Computed values

GaAlZnCoSc4 [#166], 2 + 2 superlattice | DFT-PBEsol | V/N: 17.5 Å^3/atom
Hf4S2Se5Te [#156] | MN12-SX | calculated band gap: 0.00 eV
CdHgOTe [I212121], 1 + 1 superlattice | TPSS (remark: doubtful: it includes the strain energy of another functional's geometry) | E_f: -0.36 eV per atom
K6OSe2 [#164] | optB88-vdW | calculated band gap: 1.64 eV
Ti2Fe3Pt3 [Pmmm] | MACE-MPA-0 (machine-learned potential) | θD^el: 372.2 K
zircon-type hafnium(IV) silicate | hybrid DFT (HSE06) | effective mass of electrons: 3.16 mₑ
ordered GaTe0.5S0.5 [#186] | PET-OMat-S+D3(BJ) (machine-learned potential) | V/N: 25.6 Å^3/atom
TlLiBr2Cl2 [#8], 1 + 1 superlattice | PET-OMat-S+D3(BJ) (machine-learned potential) | VRH shear modulus G: 8.69 GPa | VRH Young's modulus: 22.28 GPa | highest Γ-point phonon frequency of the simulation cell: 279.3 cm-1 | Poisson's ratio (Voigt–Reuss–Hill average): 0.283
Bi2InSr [#123] | PET-MAD-S 1.6 (machine-learned potential) | V/N: 31.2 Å^3/atom
CdGeP2 [R3m] | RPA@r2SCAN | E_f: 0.04 eV per atom [experiment: CdGeP2 (I-42d): formation enthalpy -97.2 kJ/mol]
Cu3Au-type MnNi3 | DFT-PBEsol | V/N: 10.8 Å^3/atom [experiment: volume 11.60 Å³/atom (diffraction)]
AuPtTaMg [#123], 2 + 2 superlattice | DFT (r2SCAN) | E_f: -0.53 eV per atom
Bi2PbMg [#123] | PET-OMat-S (machine-learned potential) | V/N: 29.7 Å^3/atom
wurtzite zinc(II) sulfide | DFT (r2SCAN) | effective mass of electrons: 0.20 mₑ [experiment: electron mass 0.28 m_e (experimental value quoted from Madelung's 1992 compilation)]
Mg2AuAgY4 [#129], 2 + 2 superlattice | PET-OMat-S (machine-learned potential) | VRH shear modulus G: 22.73 GPa | VRH Young's modulus: 59.83 GPa | Poisson's ratio (Voigt–Reuss–Hill average): 0.316 | longitudinal sound velocity vl (polycrystalline): 3.807 km/s | speed of sound (shear waves, polycrystal): 1.975 km/s | θD^el: 224.3 K
Cu2PbO3 [#59] | DFT-PBEsol | E_f: -0.70 eV per atom
Ni2AuCuCo [#99], 1 + 1 superlattice | hybrid DFT (HSE06) (remark: doubtful: it includes the strain energy of another functional's geometry) | E_f: 0.07 eV per atom
CdZnC2N4 [#166], 1 + 1 superlattice | DFT-PBEsol | low-frequency dielectric constant: 15.8
AlB2-type calcium disilicide [#191] | optPBE-vdW | E_f: -0.30 eV per atom [experiment: CaSi2 (C12, R-3m): formation enthalpy -151 kJ/mol (298 K)]
Gd2Ir3Rh3C2 [R-3m], 2 + 2 superlattice | DFT-PBEsol | E_f: -0.36 eV per atom
InAuAg2 [#156] | PET-OMAD-S (machine-learned potential) | E_f: 0.01 eV per atom
Ag2BrI, sheet, two layers, turned 180°, I over Br | DFT (LDA) | bilayer binding energy: 0.087 J/m^2
NiLaSiN [#129] | DFT-PBEsol | electronic density of states near the Fermi level (within about 0.4 eV): 0.456 states/eV per atom
ZrSe [Cmcm] | DFT (r2SCAN) | crystallographic density Dx: 7.073 g/cc | ⟨dNN⟩: 2.755 Å | unit-cell parameter a: 3.521 Å | unit cell dimension b: 6.109 Å | c-axis length: 7.430 Å | mean separation ⟨d⟩ between selenium and its 6 closest neighbors: 2.755 Å